At the DFT (PBE) level, SmNi10Si2 in P4/nmm shows a formation energy from the elements of -0.42 eV/atom.

At the DFT (PBE) level, Ni3AgCu2Bi2 in Pmm2 shows a density of states within about 0.2 eV of the Fermi energy of 0.626 states/eV per atom.

According to DFT (PBE), NbGe2 in I4/mmm has a density of states within about 0.2 eV of the Fermi energy of 0.319 states/eV per atom and an average Fermi velocity of 6.804 10⁵ m/s.

At the optB88-vdW level, TiMoS2Se2 in P3m1 shows a cell volume per atom of 20.3 A^3/atom.

At the DFT (PBEsol) level, InScN2 in P3m1 shows a calculated Eg (direct) of 1.403 eV.

At the DFT (LDA) level, anatase-type stannic oxide (uniaxial strain ∥ [001]: +2%) shows a cell volume per atom of 13.6 A^3/atom. As measured, unstrained SnO2 (P42/mnm) has a volume of 11.91 Å³/atom (diffraction).

At the PET-OMAD-S (machine-learned potential) level, B11 AgTi shows a cell volume per atom of 16.5 A^3/atom. In the lab, AgTi (P4/mmm) shows a volume of 17.17 Å³/atom (diffraction).

According to rigid-ion Morse (force field), ZnSiO3 (zinc metasilicate) in Imm2 (uniaxial strain ∥ [010]: -2%) has a strain energy of 2.797 meV atom⁻¹ and a σ (uniaxial, tension positive) of -4.981 GPa.

At the DFT (r2SCAN) level, berthierite (FeSb2S4) in Pnma (-1.6% uniaxial strain along [100]) (remark: doubtful) shows a cell volume per atom of 20.3 A^3/atom. Experiment gives unstrained FeSb2S4 (Pnma) a volume of 21.65 Å³/atom (diffraction).

According to DFT (r2SCAN), Au3InO2 in Pmma (uniaxial strain ∥ [001]: +2.25%) has a cell volume per atom of 19.4 A^3/atom.

According to SevenNet-l3i5 (machine-learned potential), PbHF in F-43m has a cell volume per atom of 16.9 A^3/atom.

According to DFT (PBE), HFeSe2 in Pnnm (biaxially strained by +2% in the (001) plane) has a cell volume per atom of 14.7 A^3/atom.

At the DFT (LDA) level, diamond (carbon) (-3% [001] uniaxial strain, lateral dimensions fixed) (remark: without LO-TO splitting) shows a maximum zone-center phonon frequency (no LO-TO splitting) of 1377 1/cm. Experiment gives unstrained C (diamond, Fd-3m) a highest zone-centre phonon of 1331 cm⁻¹ (Raman).

According to DFT (PBE), GaAlIn2NAs3 in R3m has a formation energy from the elements of -0.05 eV/atom.

According to WC, NiPtCoCu in Pmmm has a density of states within about 0.2 eV of the Fermi energy of 1.346 states/eV per atom, an average Fermi velocity of 2.334 10⁵ m/s, a spin polarisation in the vicinity of the Fermi level of -63.74 % and a largest local magnetic moment (spin contribution) of 1.799 Bohr magnetons.

At the SevenNet-l3i5 (machine-learned potential) level, Ga2InLuO6 in P-3m1 (at the lattice parameters of ScInGa2O6) (remark: without LO-TO splitting) shows a maximum zone-center phonon frequency (no LO-TO splitting) of 658 1/cm.

According to PBE+D3(BJ), HfSTe in R3m has a cell volume per atom of 25.3 A^3/atom.

At the DFT (PBEsol) level, Li2TaNbO6 in R3 (-1.6% biaxial strain in the (0001) plane) shows a mh* (harmonic average over directions) of 1.986 m_e, a strain energy of 4.187 meV atom⁻¹ and an average in-plane stress (tensile positive) of -3.869 GPa.

According to DFT (PBEsol), SrPbZrTiO6 in P4mm has a formation energy from the elements of -2.90 eV/atom.

According to PW91, rock-salt gallium(III) nitride (+1.6% [111] uniaxial strain, lateral dimensions fixed) (remark: doubtful: the gap is so narrow that the bands may be inverted) has a mh* (harmonic average over directions) of 0.650 m_e. In the lab, unstrained GaN (zincblende, wurtzite) shows a hole mass of 0.6 m_e (300 K).

At the AM05 level, MoNbN2 in P-3m1 (biaxially strained by -1% in the (0001) plane) shows a density of states within about 0.2 eV of the Fermi energy of 0.374 states/eV per atom, an average Fermi velocity of 6.295 10⁵ m/s, a strain energy of 4.492 meV atom⁻¹ and an average in-plane stress (tensile positive) of -7.483 GPa.

At the PET-OMat-S (machine-learned potential) level, SmLa in R-3m shows a minimum optical phonon frequency ω_min at the Γ point (imaginary modes negative) of 33.39 1/cm.

According to DFT (PBEsol), Al6WTi in P4/mmm has a cell volume per atom of 15.1 A^3/atom.

According to rSCAN, SnSi3C2Ge2 in P3m1 has a density of states within about 0.2 eV of the Fermi energy of 0.095 states/eV per atom.

At the revPBE level, a nanosheet of InSbSeTe2 (+6% in-plane biaxial strain) shows an electron band mass of 0.16 m_e.

At the DFT (PBEsol) level, Ag2AuBr3 in Cmcm (at the lattice parameters of AuAg2Cl3) shows a calculated energy gap of 0.00 eV.

At the PBE+U level, Rb2K2V5O12 in P-3m1 shows a formation energy from the elements of -2.28 eV/atom.

At the DFT (r2SCAN) level, BiPb2TaO6 in Pmm2 shows an electron band mass of 0.57 m_e.

According to rigid-ion Morse (force field), Zr2SrBaO6 in Amm2 (uniaxial strain ∥ [001]: +2.4%) (remark: doubtful) has a strain energy of 5.846 meV atom⁻¹ and a σ (uniaxial, tension positive) of 5.359 GPa.

According to DFT (LDA), B4N3P in P-6m2 has a formation energy from the elements of -0.41 eV/atom.

According to DFT (r2SCAN), MoWN2 in Pmm2 (uniaxial strain ∥ [100]: -1%) has an average Fermi velocity of 5.514 10⁵ m/s, a strain energy of 2.139 meV atom⁻¹ and a σ (uniaxial, tension positive) of -6.265 GPa.

According to DFT (PBEsol), Ba2ZrSnO6 in Fm-3m (at 6 GPa) has a cell volume per atom of 13.8 A^3/atom.